Calculated properties

r2SCAN+U gives Mn2SbO6 in P42/mnm a maximum local moment m_max of 3.16 Bohr magnetons, a Js of 0.86 T, an absolute value of the spin polarization at EF of 100 % and an energy change from FM to the most stable non-FM ordering of 20.9 meV per magnetic atom.
r2SCAN meta-GGA gives Li2RuO3 (lithium ruthenate) in #12 (remark: the magnetic order is undecided) a maximum local moment m_max of 1.19 Bohr magnetons, a Js of 0.44 T, an absolute value of the spin polarization at EF of 100 % and an energy change from FM to the most stable non-FM ordering of 1 meV per magnetic atom.
r2SCAN meta-GGA predicts that Co1 Fe1 Ge1 Ti1 in #216 has a maximum local moment m_max of 1.45 Bohr magnetons, a Js of 0.00 T, an absolute value of the spin polarization at EF of 0.0 % and an energy change from FM to the most stable non-FM ordering of -64 meV per magnetic atom.
r2SCAN meta-GGA gives Co11 Lu2 Zn6 in #166 a maximum local moment m_max of 1.91 Bohr magnetons, a Js of 0.82 T, an absolute value of the spin polarization at EF of 34 % and an energy change from FM to the most stable non-FM ordering of 74 meV per magnetic atom.
r2SCAN meta-GGA gives Ce4Ni2C4N in Pmmm (remark: the magnetic order is undecided) a maximum local moment m_max of 0.55 Bohr magnetons, a Js of 0.07 T, an absolute value of the spin polarization at EF of 13 % and an energy change from FM to the most stable non-FM ordering of -1 meV per magnetic atom.
r2SCAN+rVV10 gives Ir1 Mn1 Ru1 Ti1 in #216 a maximum local moment m_max of 3.76 Bohr magnetons, a Js of 0.00 T, an absolute value of the spin polarization at EF of 0.0 % and an energy change from FM to the most stable non-FM ordering of -17.2 meV per magnetic atom.
r2SCAN meta-GGA predicts that Eu2 H6 Mg1 in #164 has a maximum local moment m_max of 6.70 Bohr magnetons, a Js of 1.60 T and an energy change from FM to the most stable non-FM ordering of 17 meV per magnetic atom.
Experiment gives La2Co7 (P63/mmc) a saturation moment per atom of 0.733 μB. DFT (PBE) predicts that rhombohedral La2Co7 has a maximum local moment m_max of 1.56 Bohr magnetons, a Js of 0.71 T, an absolute value of the spin polarization at EF of 76 % and an energy change from FM to the most stable non-FM ordering of 44 meV per magnetic atom.
r2SCAN meta-GGA gives Pd1 Sb1 Ti6 in #194 a maximum local moment m_max of 0.91 Bohr magnetons, a Js of 0.09 T, an absolute value of the spin polarization at EF of 19 % and an energy change from FM to the most stable non-FM ordering of -33.3 meV per magnetic atom.
r2SCAN meta-GGA gives Ba1 O6 Tc1 Te1 in #13 a maximum local moment m_max of 1.54 Bohr magnetons, a Js of 0.00 T and an energy change from FM to the most stable non-FM ordering of -72 meV per magnetic atom.
r2SCAN+D4 predicts that F14 Pt2 Xe3 in #2 has a maximum local moment m_max of 0.35 Bohr magnetons, a Js of 0.00 T and an energy change from FM to the most stable non-FM ordering of -1 meV per magnetic atom.
r2SCAN meta-GGA gives Al2 Co1 Ni1 S4 in #82 a maximum local moment m_max of 2.08 Bohr magnetons, a Js of 0.25 T and an energy change from FM to the most stable non-FM ordering of 15.8 meV per magnetic atom.
When Ca1 Cu1 O2 (P4/mmm) is measured, the ordered moment is 0.51 μB (for Cu). r2SCAN meta-GGA predicts that Ca1 Cu1 O2 in #63 has a maximum local moment m_max of 0.51 Bohr magnetons, a Js of 0.00 T and an energy change from FM to the most stable non-FM ordering of -101 meV per magnetic atom.
r2SCAN meta-GGA gives Br6 Na1 Rb2 Ru1 in #164 a maximum local moment m_max of 0.80 Bohr magnetons, a Js of 0.00 T and an energy change from FM to the most stable non-FM ordering of 0.0 meV per magnetic atom.
DFT (PBE) predicts that Co1 La1 Sn1 in #129 has a maximum local moment m_max of 0.87 Bohr magnetons, a Js of 0.13 T, an absolute value of the spin polarization at EF of 17 % and an energy change from FM to the most stable non-FM ordering of 0.0 meV per magnetic atom.
r2SCAN+U predicts that Cl3 Tl1 V1 in #62 has a maximum local moment m_max of 2.44 Bohr magnetons, a Js of 0.00 T and an energy change from FM to the most stable non-FM ordering of -96 meV per magnetic atom.
r2SCAN meta-GGA predicts that Mg6 Ni23 in #225 has a maximum local moment m_max of 0.80 Bohr magnetons, a Js of 0.34 T, an absolute value of the spin polarization at EF of 63 % and an energy change from FM to the most stable non-FM ordering of 10 meV per magnetic atom.
r2SCAN+U gives Mn1 O2 Zn1 in #156 a maximum local moment m_max of 3.98 Bohr magnetons, a Js of 0.00 T and an energy change from FM to the most stable non-FM ordering of -110.7 meV per magnetic atom.
r2SCAN meta-GGA gives santarosaite (copper(II) metaborate) a maximum local moment m_max of 0.70 Bohr magnetons, a Js of 0.00 T and an energy change from FM to the most stable non-FM ordering of -4 meV per magnetic atom.
In experiments on FeO(OH) (α (goethite), Pnma), the ordered moment is 4 μB (for Fe). In experiments on FeO(OH) (α, goethite, Pnma), the saturation magnetisation is 0.0025 T (298 K, approximate, weak ferromagnetism of antiferromagnet). DFT (PBE) gives γ-iron(III) oxide-hydroxide in #36 a maximum local moment m_max of 3.48 Bohr magnetons, a Js of 0.00 T and an energy change from FM to the most stable non-FM ordering of -299 meV per magnetic atom.
r2SCAN meta-GGA gives Cr1 F6 Na1 Tl2 in #225 a maximum local moment m_max of 2.40 Bohr magnetons, a Js of 0.23 T and an energy change from FM to the most stable non-FM ordering of 0.0 meV per magnetic atom.
r2SCAN+U gives F12 Mn3 Rb2 in #166 (remark: the magnetic order is undecided) a maximum local moment m_max of 4.14 Bohr magnetons, a Js of 0.48 T and an energy change from FM to the most stable non-FM ordering of 0.0 meV per magnetic atom.
r2SCAN meta-GGA predicts that B2 C3 U3 in #65 has a maximum local moment m_max of 1.37 Bohr magnetons, a Js of 0.00 T, an absolute value of the spin polarization at EF of 0.0 % and an energy change from FM to the most stable non-FM ordering of -11 meV per magnetic atom.
r2SCAN meta-GGA gives Ce1 Cs1 Nb2 O7 in #123 a maximum local moment m_max of 0.92 Bohr magnetons, a Js of 0.00 T and an energy change from FM to the most stable non-FM ordering of -5 meV per magnetic atom.
HSE06 hybrid DFT predicts that Li2US3 in C2/m (remark: the magnetic order is undecided) has a maximum local moment m_max of 1.88 Bohr magnetons, a Js of 0.19 T and an energy change from FM to the most stable non-FM ordering of 0.0 meV per magnetic atom.
In the lab, Fe1 Mo1 O7 V1 (P-1) shows an ordered moment of 4 μB (for Fe, at 4 K, by neutron diffraction). r2SCAN+U predicts that Fe1 Mo1 O7 V1 in #148 has a maximum local moment m_max of 3.93 Bohr magnetons, a Js of 0.00 T and an energy change from FM to the most stable non-FM ordering of -7 meV per magnetic atom.
r2SCAN+U predicts that Sr3CrO5 in Pmmm (remark: the magnetic order is undecided) has a maximum local moment m_max of 1.66 Bohr magnetons, a Js of 0.00 T, an absolute value of the spin polarization at EF of 0.0 % and an energy change from FM to the most stable non-FM ordering of -2 meV per magnetic atom.
r2SCAN+rVV10 gives Ni2FeCl7 in P1 (remark: the magnetic order is undecided) a maximum local moment m_max of 3.89 Bohr magnetons, a Js of 0.06 T and an energy change from FM to the most stable non-FM ordering of -14 meV per magnetic atom.
r2SCAN+rVV10 gives CsRbSc2Br6 in P-6m2 a maximum local moment m_max of 0.34 Bohr magnetons, a Js of 0.00 T, an absolute value of the spin polarization at EF of 0.0 % and an energy change from FM to the most stable non-FM ordering of -5 meV per magnetic atom.
r2SCAN meta-GGA predicts that Mn2Ir4AlGe in P4/mmm has a maximum local moment m_max of 3.80 Bohr magnetons, a Js of 0.96 T, an absolute value of the spin polarization at EF of 83 % and an energy change from FM to the most stable non-FM ordering of 94.2 meV per magnetic atom.
r2SCAN meta-GGA gives B6 Cr1 Eu1 Ta1 in #44 (remark: the magnetic order is undecided) a maximum local moment m_max of 6.57 Bohr magnetons, a Js of 0.00 T and an absolute value of the spin polarization at EF of 0.0 %.
DFT (PBE) predicts that CrPSe in P213 has a maximum local moment m_max of 2.70 Bohr magnetons, a Js of 0.66 T and an energy change from FM to the most stable non-FM ordering of 80 meV per magnetic atom.